optB88-vdW run on NbIr [P4/mmm] finished: DOS within ~0.4 eV of EF = 0.857 states/eV per atom
DFT-LDA run on Al3Cu2Rh [P-3m1, No. 164], neutral N interstitial (N_{i}), periodic cell with 36 atoms finished: DOS within ~0.4 eV of EF = 0.270 states/eV per atom
r²SCAN run on A15 IrV3, Zr on the vanadium site (Zr_{V}), 1 of 24 replaced finished: lattice parameter a = 4.786 angstrom, avg. dopant–NN distance (14 neighbors) = 2.837 angstrom, relative change in volume per atom = 1.910 %
MS2 run on NaKRbSb(110) slab [F-43m, No. 216], film 5.8 angstroms in thickness (remark: doubtful: it includes the strain energy of another functional's geometry) finished: surface energy γ = 0.19 J/m²
r²SCAN+SOC run on AuPt3(110) slab [Pmmm, No. 47], film 11.4 angstroms in thickness finished: surface energy γ = 1.49 J/m²
DFT-LDA run on cinnabar-type HgO finished: computed maximum gap around the Fermi energy = 1.038 eV, computed electronic gap between occupied and empty levels = 1.038 eV [measured: HgO (Pnma): band gap = 2.15 eV (300 K)]
GGA-PBEsol run on V2Ti3C5 [C2/m, No. 12], neutral vacant C site (Va_{C}) (site 2 of 3), periodic cell with 30 atoms finished: DOS within ~0.4 eV of EF = 0.316 states/eV per atom
r²SCAN+rVV10+SOC run on Mo3S2SeTe3 [Cm], sheet, 1 layer finished: computed Eg (direct) = 1.327 eV
N12 run on Nb2TiZr3Sb2 [I4mm, No. 107] finished: DOS within ~0.4 eV of EF = 0.718 states/eV per atom, formation energy referenced to the P4/mmm phases of Ti2NbSb and Zr2NbSb = 23.32 meV atom⁻¹
SG4 run on ordered Hg0.2Zn0.8Te(100) slab [Imm2, No. 44], film 8.7 angstroms in thickness finished: ionization potential = 5.05 eV
OFR2 run on tetragonal LaVO4 [I41/amd], Fe substituting for V, 1 in 6 finished: net spin magnetic moment per cell = 3 μ_B, maximum local spin moment = 2.050 μ_B
HSE03 run on Sc4Ru3Co [I4/mmm] finished: DOS within ~0.4 eV of EF = 0.508 states/eV per atom
GGA-PBEsol run on AlZn8Mg3 [R3m, No. 160] finished: bulk modulus = 74 GPa
SevenNet-l3i5 (machine-learned potential) run on In3AsSSe2 [Pmn2_1, No. 31] finished: modulus of rigidity (Hill average) = 13.60 GPa, E_VRH = 34.49 GPa, Poisson's ratio νH in the Hill approximation = 0.268, polycrystalline longitudinal sound velocity = 3.013 km s⁻¹, isotropic aggregate VS = 1.696 km s⁻¹, Debye characteristic temperature from elastic data = 179.7 K
r²SCAN+rVV10 run on XA-type CoFe2Si(110) slab, film 7.8 angstroms in thickness finished: surface energy γ = 2.62 J/m²
HSE run on SrCuF4 [I4/mcm], Cr substituting for Cu, 1 in 4 finished: computed electronic gap between occupied and empty levels = 2.327 eV, net spin magnetic moment per cell = 7 μ_B, maximum local spin moment = 3.706 μ_B
PBEsol+DMFT run on CaCo3V4O12 [Im-3] finished: largest long-lived d-shell local moment in the paramagnetic state = 2.786 μ_B, instantaneous d-shell moment (maximum over sites) = 2.841 μ_B
r²SCAN+rVV10 run on BiSbSeTe2 [Cm, No. 8] (remark: doubtful: it includes the strain energy of another functional's geometry) finished: formation enthalpy = -0.24 eV per atom
r²SCAN run on CoPtO2 [R-3m, No. 166] finished: lattice parameter a = 2.825 angstrom, lattice parameter c = 17.85 angstrom, theoretical density = 11.55 g/cc, average nearest-neighbor distance = 1.924 angstrom, average distance between Pt and its 2 nearest neighbours = 2.003 angstrom [measured: a = 2.82, c = 17.8 Å (delafossite)]
WC run on SrGeF(11-20) slab [R-3m, No. 166], film 6.1 angstroms in thickness finished: computed band gap = 0.00 eV
HSE06+D3(BJ) run on Pt3TaSe6Te2 [P3m1, No. 156] finished: DOS within ~0.4 eV of EF = 0.255 states/eV per atom
optB88-vdW run on Pt2Sn2HfS10 [P3m1, No. 156] finished: computed maximum gap around the Fermi energy = 0.346 eV, computed electronic gap between occupied and empty levels = 0.346 eV
r²SCAN run on ZrRhCuIn [F-43m], (110) surface, 6.8 Å film finished: WF = 4.05 eV
PET-OMat-S (machine-learned potential) run on La2PdGa [P4/mmm] (remark: without LO-TO splitting) finished: highest optical phonon frequency at Γ = 113 cm⁻¹